At the r²SCAN+U+rVV10 level, RuSnNi2O6 [R3, no. 146] shows a computed energy gap of 0.00 eV.
According to DFT-r2SCAN, HfSr3O5 [P2/c, no. 13] has a computed energy gap of 3.99 eV.
According to DD-r²SCANH, AlPO4 [Pnma] has a computed energy gap of 10.36 eV. Measurements on AlPO4 (phase not stated) find an optical gap of 8.1 eV.
At the HSEsol level, PaRbS3 [R-3, no. 148] shows a computed energy gap of 2.92 eV.
At the DFT-HSE06 level, InNaSe2 [R-3m, no. 166] shows a computed energy gap of 1.84 eV.
According to r²SCAN+rVV10, Ta2SnSrO8 [C2/c, no. 15] (spin-unpolarized) has a computed energy gap of 4.42 eV.
At the r²SCAN+rVV10 level, MoYSbO7 [P63mc, no. 186] shows a computed energy gap of 2.27 eV.
According to DFT-r2SCAN, GeSe2S [P3221, no. 154] has a computed energy gap of 1.93 eV.
According to DFT-HSE06, Mg2Si [Fm-3m, no. 225] has a computed energy gap of 0.56 eV. Experiment gives it a band gap of 0.77 eV (antifluorite, 0 K).
According to r²SCAN+rVV10, PtTi3P2 [Pmm2, no. 25] has a computed energy gap of 0.00 eV.
At the r²SCAN+rVV10 level, Cu4NiP2 [Cmcm, no. 63] shows a computed energy gap of 0.00 eV.
According to DFT-r2SCAN, ZrNH [Pnma, no. 62] has a computed energy gap of 0.94 eV.
According to DFT-r2SCAN, Ni2CuSi2 [P21/m] has a computed energy gap of 0.00 eV.
According to HSE06 with spin-orbit coupling, PoTeSe [Pmn21] has a computed energy gap of 0.99 eV.
According to DFT-r2SCAN, RuScAs [P-62m, no. 189] has a computed energy gap of 0.00 eV.
At the r²SCAN+rVV10 level, Fe2Mn2Cd3Li5Rb7Se14 [F222, no. 22] shows a computed energy gap of 1.25 eV.
According to DFT-r2SCAN, Li4IrO4 [I4/m] has a computed energy gap of 1.26 eV.
According to HSE06 with spin-orbit coupling, PdGeS3 [Pmma] has a computed energy gap of 1.87 eV.
At the DFT-HSE06 level, MgCa2P2 [Cmc21, no. 36] shows a computed energy gap of 2.13 eV.
According to DFT-HSE06, zinc-blende LiBr has a computed energy gap of 6.23 eV. In the lab, LiBr (Fm-3m) shows a band gap of 7.6 eV.
At the DFT-r2SCAN level, Ir2AgO5 [P2/m, no. 10] shows a computed energy gap of 0.00 eV.
According to r²SCAN+rVV10, ZnTe [F-43m] has a computed energy gap of 1.84 eV. When it is measured, the band gap is 2.25 eV (zinc blende).
At the r²SCAN+U level, CaFeO5As [P212121, no. 19] shows a computed energy gap of 2.37 eV.
According to DFT-r2SCAN, ZnBaSbTe4 [P-1, no. 2] has a computed energy gap of 1.27 eV.